Computed values

According to CHGNet 0.3.0 (machine-learned potential), NiCu3 (R-3m) (+0.5% biaxial strain in the (0001) plane) has an energy relative to the unstrained cell of 0.503 meV/atom and a mean in-plane stress, positive in tension of 1.407 GPa. At the DFT (LDA) level, rock-salt ScN shows a density of states within about 0.2 eV of the Fermi level of 0.035 states/eV per atom, a shear modulus (Hill average) of 172.1 GPa, a Young's modulus (Hill average) of 409.7 GPa, an elastic constant C11 of 445.9 GPa, an elastic constant C12 of 108.0 GPa and an elastic constant C44 of 174.2 GPa. At the rVV10 level, rhombohedral CrBr3 shows a volume of 26.8 Å³/atom. Measurements on CrBr3 (R-3) find a volume of 25.74 Å³/atom (diffraction). At the DFT (PBE) level, a two-dimensional (2D) nanosheet of SnHfS2Se2 (+0.5% uniaxial strain along a shortest lattice vector) (remark: doubtful) shows a work function of 5.92 eV. According to PET-MAD-S 1.6 (machine-learned potential), a two-dimensional (2D) nanosheet of SnSSe has a formation energy of -0.15 eV/atom. According to DFT (PBEsol), the tantalum niobium nitride TaNbN2 (P4/mmm, no. 123) has a density of states within about 0.2 eV of the Fermi level of 0.395 states/eV per atom and a mean Fermi velocity of 8.756 10⁵ m/s. At the revTPSS level, AgHgBrI (P3m1, no. 156) (at 3 GPa) (remark: doubtful) shows a density of states within about 0.4 eV of the Fermi level of 0.498 states/eV per atom. At the SevenNet-l3i5 (machine-learned potential) level, the scandium gallium nitride Sc2GaN3 (P-3m1, no. 164) (on the lattice of Sc2InN3) shows an elastic constant C44 of 44.46 GPa, a Poisson's ratio (Hill average) of 0.368, a longitudinal speed of sound in a polycrystal of 6.461 km/s, a transverse speed of sound in a polycrystal of 2.954 km/s and an elastic Debye temperature of 432.5 K. At the DFT (PBEsol) level, the hafnium titanium oxide Hf4TiO10 (C2/m, no. 12) (on the lattice of Hf4ZrO10) (remark: doubtful) shows a hole mass (harmonic mean over directions) of 0.699 m_e. At the DFT (PBE) level, the Re-Fe-Cu compound Re2FeCu (Pmm2, no. 25) (-1.2% uniaxial strain along [001]) shows a volume of 13.3 Å³/atom. At the PET-MAD-S 1.6 (machine-learned potential) level, the platinum selenide PtSe (F-43m, no. 216) shows a formation energy of -0.02 eV/atom. At the r2SCAN+D4 level, KNa2AgO2 (I4mm) shows a volume of 18.0 Å³/atom. According to PBE+U, Mn2CuTa2O8 (P-1) has a net magnetic moment of 0.00 μB/atom. At the DFT (r2SCAN) level, the W-Pt compound W2Pt (Fm-3m, no. 225) (on the lattice of W2Ni) (remark: without LO-TO splitting) shows a highest zone-center phonon frequency of 203 cm-1. According to rigid-ion Morse (force field), MgZnSiGeO6 (R3) (-3% biaxial strain in the (0001) plane) has a volume of 9.1 Å³/atom. At the r2SCAN+rVV10 level, Pt3TeSe5 (P3m1, no. 156) (remark: doubtful: it relaxed to a cell whose proportions differ from the given one's by over 8%) shows a density of states within about 0.2 eV of the Fermi level of 0.198 states/eV per atom. At the DFT (LDA) level, the hafnium sulfide HfS3 (P21/m, no. 11) shows a computed smallest direct gap of 0.968 eV. Measurements on HfS3 (monoclinic ZrSe3-type, P21/m) find a smallest direct gap of 2.3 eV (nanostructure, UV-vis-NIR absorption). At the MEAM (force field) level, B2 AlPt (+1.5% biaxial strain in the (001) plane, other dimensions held) shows a lowest optical phonon at the zone centre (negative if imaginary) of 333.0 cm⁻¹. According to DFT (r2SCAN), PbSi5N8 (R-3m, no. 166) (+3% biaxial strain in the (0001) plane) has a lowest optical phonon at the zone centre (negative if imaginary) of 121.7 cm⁻¹ and a mean electronic relative permittivity of 5.977. At the SevenNet-0+D3(BJ) (machine-learned potential) level, the hafnium zirconium titanium sulfide Hf2ZrTiS8 (P2/m, no. 10) shows a lowest optical phonon at the zone centre (negative if imaginary) of 30.53 cm⁻¹. According to PET-OMAD-S (machine-learned potential), Li3AsO4 (Pmn21, no. 31) (+1.2% uniaxial strain along [001]) has a volume of 10.6 Å³/atom. At the WC level, the lead zirconium tin oxide Pb2ZrSnO6 (Fm-3m, no. 225) shows a mean electron effective mass of 0.28 m_e. According to HSE06@PBE, SnSiO4 (C2221) (+2% biaxial strain in the (001) plane) has a computed smallest direct gap of 4.876 eV. According to PBE+D3(BJ), CdI2-type HfSe2 has an elastic constant C33 of 46.55 GPa and an elastic constant C44 of 14.47 GPa. According to PET-OMat-S (machine-learned potential), Ni6In2BiSb (Pmm2) (+0.5% biaxial strain in the (100) plane) has a volume of 16.3 Å³/atom. According to DFT (r2SCAN), GaBP2 (R3m) (-4.5% biaxial strain in the (0001) plane) has a lattice constant a of 3.369 Å, a lattice constant c of 17.89 Å, a density of 4.037 g/cm³, a mean distance to the nearest neighbour of 2.043 Å, a shortest distance from Ga to its first shell of neighbours of 2.213 Å and a longest distance from Ga to its first shell of neighbours of 2.329 Å. At the DFT (r2SCAN) level, L10 FePd (P4/mmm) (at 1.5 GPa) shows a lattice constant a of 2.702 Å, a lattice constant c of 3.724 Å, a density of 9.912 g/cm³ and a mean distance to the nearest neighbour of 2.668 Å. In experiments on FePd (L1_0, P4/mmm) at ambient pressure, a = 2.73, c = 3.73 Å (small primitive tetragonal cell). At the rigid-ion Morse (force field) level, LiNbO3-type SnMgO3 (-1% uniaxial strain along [0001]) shows a volume of 11.2 Å³/atom. According to DFT (PBEsol), In8PAs7 (I-42m) (+1.5% biaxial strain in the (110) plane) has a volume of 28.4 Å³/atom. According to GFN1-xTB (tight binding), the tin silicide SnSi7 (R3m, no. 160) (on the lattice of GeSi7) (remark: doubtful: the gap is so narrow that the bands may be crossed or inverted) has a computed smallest direct gap of 0.623 eV. At the DFT (PBEsol) level, CsCl-type CoSi (Pm-3m, no. 221) shows a volume of 10.4 Å³/atom. At the WC level, Y6AlC2Pb (P4/mmm, no. 123) (-2% biaxial strain in the (001) plane) shows a volume of 22.0 Å³/atom.